First-principles data

compound; space group; case; functional; remark; result; experimental value
Ni3Cu3Sn2; R-3m; -; GGA-PBE; -; average volume per atom 13.8 Å³ per atom; -
CrNbS4; P-6m2, #187; +1% biaxial strain in the (0001) plane; rVV10; doubtful; "density of states within about 0.2 eV of the Fermi energy 0.541 states/eV per atom; E(ε) − E(0) 2.009 meV/atom; half-trace of the in-plane stress tensor (compression negative) 1.985 GPa"; -
La2YLuO6; P3m1, #156; +1% uniaxial strain along [0001]; MACE-MPA-0 (machine-learned potential); -; "E(ε) − E(0) 0.490 meV/atom; σ_uniaxial (tensile > 0) 1.055 GPa"; -
epsilon-GaTe; P-6m2; -; PBE+D3(BJ); without LO-TO splitting; ω_max(Γ) 282 cm^-1; GaTe (C2/m): highest zone-centre phonon 284 cm⁻¹ (Raman scattering)
CCoTS; Fmm2, #42; -; GGA-PBEsol; -; formation energy per atom -0.34 eV per atom; -
CdSnSe2; P-6m2, #187; on the lattice of CdSnS2; HSE; -; calculated energy gap 0.00 eV; -
A15 Nb3Al; Pm-3n; -; PET-OMat-S (machine-learned potential); -; average volume per atom 17.7 Å³ per atom; -
cubic strontium hafnium oxide; -; -; rev-vdW-DF2; -; B_0 168 GPa; -
LaYCu2Sb4; P4mm, #99; +2.4% biaxial strain in the (110) plane; GGA-PBEsol; -; (110) out-of-plane strain -1.246 %; -
LiCuO2; P3m1, #156; +1.8% shear strain between [11-20] and [0001]; GGA-PBEsol; -; "density of states within about 0.2 eV of the Fermi energy 1.109 states/eV per atom; ⟨v_F⟩ 1.265 10⁵ m/s"; -
hexagonal WO3; P6/mmm; -; LAK; doubtful: it includes the strain energy of another functional's geometry; energy difference ΔE with respect to the Im-3 phase 8.96 meV/atom; -
hexagonal zinc(II) sulfide; -; +2.4% biaxial strain in the (0001) plane; HSE06@PBE; -; calculated minimum direct band gap 3.016 eV; unstrained ZnS (2H, P63mc): band gap 3.91 eV (2 K, gap at Gamma)